Computed values

According to rSCAN, Zr4PtGa in I422 has a density of electronic states g(E) within roughly 0.2 eV on either side of the Fermi level of 0.982 states/eV per atom.
According to HSE06, FeCo3Ag in Cmcm (keeping the FePd3Ag lattice) has a density of electronic states g(E) within roughly 0.2 eV on either side of the Fermi level of 0.300 states/eV per atom, a spin polarization around the Fermi energy of -26.00 % and a largest single-site spin moment (m_max) of 3.447 Bohr magnetons.
At the r2SCAN level, Pt4NiCu5 in C2/m shows a density of electronic states g(E) within roughly 0.2 eV on either side of the Fermi level of 0.584 states/eV per atom, a spin polarization around the Fermi energy of -28.80 % and a largest single-site spin moment (m_max) of 0.992 Bohr magnetons.
At the MS1 level, Nb in Im-3m shows a density of electronic states g(E) within roughly 0.2 eV on either side of the Fermi level of 1.522 states/eV per atom and a mean magnitude of the group velocity on the Fermi surface of 5.642 10⁵ m/s.
According to PBEsol, AuSn in R-3m has a density of electronic states g(E) within roughly 0.2 eV on either side of the Fermi level of 0.426 states/eV per atom, a mean magnitude of the group velocity on the Fermi surface of 13.44 10⁵ m/s, a VRH shear modulus G of 14.86 GPa, an E_VRH of 41.68 GPa, a relative energy E_rel (reference: P4/mmm structure) of -92.21 meV per atom and a Poisson's ratio from the Hill-averaged bulk and shear moduli of 0.403. As measured, AuSn (δ, P63/mmc) has a Young's modulus of 71 GPa (polycrystal, resonance) and a Poisson's ratio of 0.3 (polycrystal, resonance).
According to SCAN, Zr2Mn3Ga in R-3m (at 5 GPa) has a density of electronic states g(E) within roughly 0.2 eV on either side of the Fermi level of 0.802 states/eV per atom.
At the LDA level, hexagonal Pd2Si ((11-20)-plane biaxial strain: -3%, cell clamped out of plane) shows a density of electronic states g(E) within roughly 0.2 eV on either side of the Fermi level of 0.193 states/eV per atom.
According to PBEsol, YCu in Cmcm (keeping the YAu lattice) has a density of electronic states g(E) within roughly 0.2 eV on either side of the Fermi level of 0.866 states/eV per atom, a mean magnitude of the group velocity on the Fermi surface of 2.929 10⁵ m/s, a VRH shear modulus G of 13.69 GPa, an E_VRH of 37.09 GPa, a Poisson's ratio from the Hill-averaged bulk and shear moduli of 0.355 and a longitudinal sound velocity vl (polycrystalline) of 3.327 km s⁻¹. When unstrained YCu (Pm-3m) is measured, the Poisson's ratio is 0.3 (from measured elastic constants).
According to MGGAC, Ru7Ir in P4/mmm has a density of electronic states g(E) within roughly 0.2 eV on either side of the Fermi level of 0.968 states/eV per atom, a spin polarization around the Fermi energy of -14.08 % and a largest single-site spin moment (m_max) of 1.025 Bohr magnetons.
At the r2SCAN level, HfV2C2 in Immm shows a density of electronic states g(E) within roughly 0.2 eV on either side of the Fermi level of 0.336 states/eV per atom.
At the r2SCAN level, WIrCo2 in Cmcm (+1.6% biaxial strain in the (010) plane) shows a density of electronic states g(E) within roughly 0.2 eV on either side of the Fermi level of 0.492 states/eV per atom, a spin polarization around the Fermi energy of 14.65 % and a largest single-site spin moment (m_max) of 1.039 Bohr magnetons.
According to PBEsol, Gd2Co2B3C in P1 (at 3 GPa) has a density of electronic states g(E) within roughly 0.2 eV on either side of the Fermi level of 0.612 states/eV per atom, a spin polarization around the Fermi energy of -4.77 % and a largest single-site spin moment (m_max) of 6.932 Bohr magnetons.
According to N12, Mo3Co3Cu in R3m (at 8 GPa) has a density of electronic states g(E) within roughly 0.2 eV on either side of the Fermi level of 1.108 states/eV per atom, a spin polarization around the Fermi energy of -2.83 % and a largest single-site spin moment (m_max) of 0.638 Bohr magnetons.
At the LDA level, Rh5Al3 in Cmmm shows a density of electronic states g(E) within roughly 0.2 eV on either side of the Fermi level of 0.657 states/eV per atom.
According to HSE06, Mg3Cu4Al in I4/mmm has a density of electronic states g(E) within roughly 0.2 eV on either side of the Fermi level of 0.200 states/eV per atom.
According to LAK, VCrFe in P4/nmm (remark: doubtful) has a density of electronic states g(E) within roughly 0.2 eV on either side of the Fermi level of 0.413 states/eV per atom, a spin polarization around the Fermi energy of 8.60 % and a largest single-site spin moment (m_max) of 2.802 Bohr magnetons.
At the r2SCAN level, Ti3Co2Cu in P4/mmm ([001]–[100] shear strain: +1.5%) shows a density of electronic states g(E) within roughly 0.2 eV on either side of the Fermi level of 1.160 states/eV per atom, a strain energy Es of 0.515 meV per atom and a σ_shear of 0.840 GPa.
According to TPSS, Ti4Pd3Pt in Fmm2 has a density of electronic states g(E) within roughly 0.2 eV on either side of the Fermi level of 1.158 states/eV per atom.
According to SCAN, Y2AuMg in Fm-3m (-1% biaxial strain in the (111) plane) has a density of electronic states g(E) within roughly 0.2 eV on either side of the Fermi level of 0.679 states/eV per atom and a mean magnitude of the group velocity on the Fermi surface of 4.158 10⁵ m/s.
At the r2SCAN+rVV10 level, L12 Fe3Ga ([111] axis strained uniaxially by -2.25%) shows a density of electronic states g(E) within roughly 0.2 eV on either side of the Fermi level of 0.384 states/eV per atom, a mean magnitude of the group velocity on the Fermi surface of 3.538 10⁵ m/s, a spin polarization around the Fermi energy of -48.23 %, a largest single-site spin moment (m_max) of 2.525 Bohr magnetons, a strain energy Es of 6.557 meV per atom and a uniaxial tensile stress (negative in compression) of -7.839 GPa. Experimentally, unstrained Fe3Ga (Fm-3m) has an ordered moment of 2.5 μB (for Fe).
At the HSE06 level, Sc3Ni2Hg in P4/mmm shows a density of electronic states g(E) within roughly 0.2 eV on either side of the Fermi level of 0.527 states/eV per atom.
At the LAK level, Cu2Al in I4/mmm shows a density of electronic states g(E) within roughly 0.2 eV on either side of the Fermi level of 0.213 states/eV per atom and a mean magnitude of the group velocity on the Fermi surface of 11.27 10⁵ m/s.
According to v2-sregTM, HgRhSi2 in P4/nmm has a density of electronic states g(E) within roughly 0.2 eV on either side of the Fermi level of 0.296 states/eV per atom.
At the r2SCAN level, Ta3Ir4Co in P4/mmm shows a density of electronic states g(E) within roughly 0.2 eV on either side of the Fermi level of 0.786 states/eV per atom, a spin polarization around the Fermi energy of -15.80 % and a largest single-site spin moment (m_max) of 2.239 Bohr magnetons.